First-principles data

Within HSE06, tetragonal ordered In0.5Al0.5P (space group #122) is found to have a volume of 22.8 Å³/atom.

rhombohedral NiIr (space group #166) was studied in MACE-MPA-0 (machine-learned potential), where its volume equals 12.9 Å³/atom.

monoclinic TiGeN2O (space group #9) was studied in PBEsol, where its volume equals 15.4 Å³/atom.

monoclinic Mo8V3 (space group #12) was studied in PBEsol, where its volume equals 14.6 Å³/atom.

tetragonal Sn4Pd (space group #125) was studied in r²SCAN, where its volume equals 24.1 Å³/atom. Experimentally, Sn4Pd (Aea2) has a volume of 23.55 Å³/atom (diffraction).

Within PBEsol, hexagonal AlAuHf (space group #187) is found to have a volume of 17.6 Å³/atom.

tetragonal ordered Pd4Te0.5S0.5 (space group #81) was studied in SevenNet-l3i5 (machine-learned potential), where its volume equals 16.5 Å³/atom.

Within r²SCAN, monoclinic IrSr2BaO6 (space group #12) is found to have a volume of 15.9 Å³/atom.

Within r²SCAN+rVV10, monoclinic GeBiSbSe4 (space group #6) is found to have a volume of 26.7 Å³/atom.

tetragonal CdPdAg2 (space group #123) was studied in PBEsol, where its volume equals 16.6 Å³/atom.

Within PBEsol, Np4S3O (space group Pm-3m) is found to have a volume of 18.4 Å³/atom.

orthorhombic Cd2BeSeTe2 (space group #44) was studied in HSE06, where its volume equals 28.5 Å³/atom.

Rh3In4 (space group R-3m) was studied in PET-OMAD-S (machine-learned potential), where its volume equals 18.1 Å³/atom.

Within r²SCAN, CaMgF4 (space group P4/mmm) is found to have a volume of 11.7 Å³/atom.

cubic Co4Fe8SiGe3 (space group #215) was studied in r²SCAN, where its volume equals 11.4 Å³/atom.

Within HSE06+D3, monoclinic CdPbI4 (space group #12) is found to have a volume of 40.9 Å³/atom.

Within r²SCAN, SrPtCuAl5 (space group Imm2) is found to have a volume of 18.4 Å³/atom.

Within r²SCAN+D3(BJ), monoclinic Bi3InSSeTe4 (space group #8) is found to have a volume of 31.6 Å³/atom.

Within PBEsol, orthorhombic AlMoO4 (space group #65) is found to have a volume of 9.8 Å³/atom.

Ca2CuSb (space group I4/mmm) was studied in SevenNet-l3i5+D3(BJ) (machine-learned potential), where its volume equals 24.5 Å³/atom.

orthorhombic IrNb2Ta2 (space group #69) was studied in PBEsol (remark: doubtful: it relaxed to a cell whose proportions differ from the given one's by over 8%), where its volume equals 16.8 Å³/atom.

Within r²SCAN+rVV10, NaAgTeI6 (space group R3) is found to have a volume of 36.9 Å³/atom.

TaNbSbO7F (space group Amm2) was studied in SevenNet-0+D3(BJ) (machine-learned potential), where its volume equals 12.4 Å³/atom.

trigonal CrMgRbCsH6 (space group #156) was studied in SevenNet-l3i5 (machine-learned potential), where its volume equals 17.3 Å³/atom.